Simulation summary

With rVV10, we obtain for chalcopyrite copper aluminum sulfide a bulk modulus K of 80 GPa. When it is measured, the bulk modulus is 94 GPa (chalcopyrite).
With B3LYP, we obtain for cadmium thiochromite thiospinel a local spin moment on Cr of 2.88 μB. Experiment gives it an ordered moment of 3 μB (normal cubic spinel, single crystal, for Cr, 2 K, SQUID magnetometry).
With HSE06+D3, we obtain for ErPdSb [F-43m] (remark: 4f levels left out) a calculated smallest direct gap of 1.43 eV.
With RPBE, we obtain for PtLa [Cmcm] a formation enthalpy of -1.18 eV per atom. Experimentally, it has a formation enthalpy of -199 kJ/mol, or -1.03 eV/atom (298 K, high temperature calorimetry).